Simulation summary

Formula & Symmetry & Case & observed & Functional & V/N [Å3/atom] \\
\hline
GaAlAsSb & P3m1 & at 2 GPa & - & MS2 & 25 \\
Cs2Ca2AsSb & P4mm & - & - & GGA-PBEsol & 39 \\
SrRu2Ge2 & I4/mmm & - & - & r²SCAN & 19 \\
SrC2 (strontium carbide) & P4_2/mnm & - & SrC2 (I4/mmm): volume = 19.09 Å³/atom (diffraction) & BEEF-vdW & 21 \\